First-principles data

AlCuMg30O32 (No. 123) was studied in DFT-r2SCAN, where its gap slope with pressure equals 35.9 meV/GPa, its calculated gap slope with log volume equals -6.02 eV and its hydrostatic bulk modulus equals 168 GPa.
Within r²SCAN+rVV10, C18H10Cl8CuF4N2S2 (No. 2) is found to have a gap slope with pressure of -13.4 meV/GPa, a calculated gap slope with log volume of 0.17 eV, a calculated least direct gap slope with log volume of 0.00 eV and a hydrostatic bulk modulus of 12.3 GPa.
Within DFT-r2SCAN, Ca2CuO2F2 (I4/mmm) is found to have a gap slope with pressure of -0.3 meV/GPa, a calculated gap slope with log volume of 0.03 eV, a calculated least direct gap slope with log volume of -0.31 eV, a log moment slope with log volume of 0.20 and a hydrostatic bulk modulus of 112 GPa.
Within r²SCAN+U, double perovskite In2MnNiO6 is found to have a gap slope with pressure of 16.7 meV/GPa, a calculated gap slope with log volume of -3.16 eV, a calculated least direct gap slope with log volume of -3.03 eV, a log moment slope with log volume of 0.26 and a hydrostatic bulk modulus of 189 GPa.
Within r²SCAN+rVV10, (NH4)2SnF6 (P-3m1) is found to have a gap slope with pressure of 66.4 meV/GPa, a calculated gap slope with log volume of -2.27 eV, a calculated least direct gap slope with log volume of -2.27 eV and a hydrostatic bulk modulus of 34.2 GPa.
Within r²SCAN+rVV10, MgSO4·5H2O (No. 2) is found to have a gap slope with pressure of 138 meV/GPa, a calculated gap slope with log volume of -3.18 eV, a calculated least direct gap slope with log volume of -3.18 eV and a hydrostatic bulk modulus of 23.0 GPa.
Within r²SCAN+U, MnO(OH) (Pnma) is found to have a gap slope with pressure of -27.6 meV/GPa, a calculated gap slope with log volume of 2.49 eV, a calculated least direct gap slope with log volume of 2.45 eV, a log moment slope with log volume of 0.14 and a hydrostatic bulk modulus of 90.3 GPa. As measured, it has a bulk modulus of 84 GPa (powder, energy-dispersive XRD in a multi-anvil press).
Li3Nd3W2O12 (Ia-3d) was studied in DFT-r2SCAN (remark: 4f levels left out), where its gap slope with pressure equals 19.3 meV/GPa, its calculated gap slope with log volume equals -2.61 eV, its calculated least direct gap slope with log volume equals -2.81 eV and its hydrostatic bulk modulus equals 135 GPa.
Ag3NbTe2Se2 (Cmm2) was studied in r²SCAN+rVV10, where its gap slope with pressure equals -29.9 meV/GPa, its calculated gap slope with log volume equals 0.74 eV, its calculated least direct gap slope with log volume equals 0.09 eV and its hydrostatic bulk modulus equals 24.6 GPa.
C6H6OS4 (No. 9) was studied in r²SCAN+rVV10, where its gap slope with pressure equals -138 meV/GPa, its calculated gap slope with log volume equals 1.59 eV, its calculated least direct gap slope with log volume equals 2.04 eV and its hydrostatic bulk modulus equals 11.5 GPa.
Within r²SCAN+rVV10, Mg3Se2Te (No. 9) is found to have a gap slope with pressure of 90.2 meV/GPa, a calculated gap slope with log volume of -4.17 eV, a calculated least direct gap slope with log volume of -4.35 eV and a hydrostatic bulk modulus of 46.3 GPa.
Within DFT-r2SCAN, Cu4Te4Ti (No. 121) is found to have a gap slope with pressure of -21.1 meV/GPa, a calculated gap slope with log volume of 1.20 eV, a calculated least direct gap slope with log volume of -0.27 eV and a hydrostatic bulk modulus of 56.9 GPa.
Within DFT-r2SCAN, Rb2Mg(H2P2O7)2·2H2O (No. 2) is found to have a gap slope with pressure of 144 meV/GPa, a calculated gap slope with log volume of -3.20 eV, a calculated least direct gap slope with log volume of -2.88 eV and a hydrostatic bulk modulus of 22.2 GPa.
Within r²SCAN+U, Co2O8P2Sr (No. 2) is found to have a gap slope with pressure of -7.7 meV/GPa, a calculated gap slope with log volume of 0.48 eV, a calculated least direct gap slope with log volume of -0.20 eV, a log moment slope with log volume of 0.02 and a hydrostatic bulk modulus of 62.6 GPa.
Within r²SCAN+U, BaMgVF7 (P21/c) is found to have a gap slope with pressure of -6.3 meV/GPa, a calculated gap slope with log volume of 0.39 eV, a calculated least direct gap slope with log volume of 0.39 eV, a log moment slope with log volume of 0.02 and a hydrostatic bulk modulus of 62.1 GPa.
Within DFT-r2SCAN, AgCr4InS8 thiospinel is found to have a gap slope with pressure of -23.9 meV/GPa, a calculated gap slope with log volume of 2.11 eV, a calculated least direct gap slope with log volume of 1.96 eV, a log moment slope with log volume of 0.41 and a hydrostatic bulk modulus of 88.4 GPa.
Ca2F6Pd (No. 136) was studied in DFT-r2SCAN, where its gap slope with pressure equals -16.9 meV/GPa, its calculated gap slope with log volume equals 1.33 eV, its calculated least direct gap slope with log volume equals 1.31 eV, its log moment slope with log volume equals 0.01 and its hydrostatic bulk modulus equals 78.6 GPa.
Within r²SCAN+rVV10, CsCu2RbS2 (No. 11) is found to have a gap slope with pressure of -70.5 meV/GPa, a calculated gap slope with log volume of 1.38 eV, a calculated least direct gap slope with log volume of 1.38 eV and a hydrostatic bulk modulus of 19.5 GPa.
BaNbF6 (P-1) was studied in DFT-r2SCAN, where its gap slope with pressure equals -30.4 meV/GPa, its calculated gap slope with log volume equals 1.24 eV, its calculated least direct gap slope with log volume equals 1.15 eV, its log moment slope with log volume equals 0.02 and its hydrostatic bulk modulus equals 40.7 GPa.
Within r²SCAN+U, NiO6RuSr (No. 5) is found to have a gap slope with pressure of -2.2 meV/GPa, a calculated gap slope with log volume of 0.22 eV, a calculated least direct gap slope with log volume of 0.06 eV, a log moment slope with log volume of 0.07 and a hydrostatic bulk modulus of 100 GPa.
Within DFT-r2SCAN, O2Y (No. 2) is found to have a gap slope with pressure of -13.5 meV/GPa, a calculated gap slope with log volume of 1.77 eV, a calculated least direct gap slope with log volume of 1.49 eV, a log moment slope with log volume of 0.03 and a hydrostatic bulk modulus of 130 GPa.
Ba5P2Pb (No. 140) was studied in r²SCAN+rVV10, where its gap slope with pressure equals -61.8 meV/GPa, its calculated gap slope with log volume equals 1.65 eV, its calculated least direct gap slope with log volume equals 1.65 eV and its hydrostatic bulk modulus equals 26.7 GPa.
Na2Co(H2P2O7)2·4H2O (No. 11) was studied in r²SCAN+U+rVV10, where its gap slope with pressure equals -9.9 meV/GPa, its calculated gap slope with log volume equals 0.30 eV, its calculated least direct gap slope with log volume equals 0.31 eV, its log moment slope with log volume equals 0.00 and its hydrostatic bulk modulus equals 30.2 GPa.
Within DFT-r2SCAN, BiMg2InO6 (R3) is found to have a gap slope with pressure of 29.3 meV/GPa, a calculated gap slope with log volume of -4.29 eV, a calculated least direct gap slope with log volume of -4.21 eV and a hydrostatic bulk modulus of 147 GPa.
Within DFT-r2SCAN, AgO24P6Ti4 (No. 2) is found to have a gap slope with pressure of 87.7 meV/GPa, a calculated gap slope with log volume of -5.87 eV and a hydrostatic bulk modulus of 67.0 GPa.
Within r²SCAN+rVV10, BO3Sb (No. 9) is found to have a gap slope with pressure of -0.7 meV/GPa, a calculated gap slope with log volume of 0.02 eV, a calculated least direct gap slope with log volume of -0.49 eV and a hydrostatic bulk modulus of 25.9 GPa.
C13H11CuN3O5S (P1) was studied in r²SCAN+rVV10, where its gap slope with pressure equals -17.8 meV/GPa, its calculated gap slope with log volume equals 0.22 eV, its calculated least direct gap slope with log volume equals 0.16 eV and its hydrostatic bulk modulus equals 12.1 GPa.
Within r²SCAN+rVV10, Ba2HfSe4 (No. 11) is found to have a gap slope with pressure of -76.9 meV/GPa, a calculated gap slope with log volume of 2.22 eV, a calculated least direct gap slope with log volume of 2.22 eV and a hydrostatic bulk modulus of 28.9 GPa.
Within r²SCAN+U, CrFO4S (No. 15) is found to have a gap slope with pressure of 37.0 meV/GPa, a calculated gap slope with log volume of -2.26 eV, a calculated least direct gap slope with log volume of -3.57 eV, a log moment slope with log volume of 0.04 and a hydrostatic bulk modulus of 61.0 GPa.
monoclinic wolframite scandium orthoniobate was studied in DFT-r2SCAN, where its gap slope with pressure equals 9.0 meV/GPa, its calculated gap slope with log volume equals -1.60 eV, its calculated least direct gap slope with log volume equals -4.20 eV and its hydrostatic bulk modulus equals 177 GPa.
Within r²SCAN+U, FeO8P2Te (No. 2) is found to have a gap slope with pressure of 278 meV/GPa, a calculated gap slope with log volume of -3.99 eV, a calculated least direct gap slope with log volume of -3.97 eV, a log moment slope with log volume of 0.01 and a hydrostatic bulk modulus of 14.4 GPa.
Mg14O16TiV (No. 123) was studied in r²SCAN+U, where its gap slope with pressure equals 37.6 meV/GPa, its calculated gap slope with log volume equals -6.29 eV, its log moment slope with log volume equals 0.10 and its hydrostatic bulk modulus equals 167 GPa.